compound	symmetry	experiment	functional	volume per atom [A^3/atom]
In2ScAl2N5	R3m	-	LDA	13
zinc-blende titanium carbide	No. 216	TiC (Fm-3m): volume = 10.13 Å³/atom (diffraction)	RPBE	13